How well do first-principles methods describe EuC6 (P63/mmc)?

Lattice constant c: calculated: GGA-PBEsol 9.337 Å | measured: 9.761 Å (powder X-ray diffraction); 9.73 Å (first-stage intercalation compound, hexagonal, diffraction); 9.745 Å (first-stage intercalation compound, hexagonal, diffraction)
Resistivity at 300 K: calculated: GGA-PBEsol 37 μΩ cm | measured: 50 μΩ cm (stage-1 graphite intercalation compound, in the basal plane, 298 K)
Lattice constant a: calculated: GGA-PBEsol 4.315 Å | measured: 4.314 Å (first-stage intercalation compound, hexagonal, diffraction)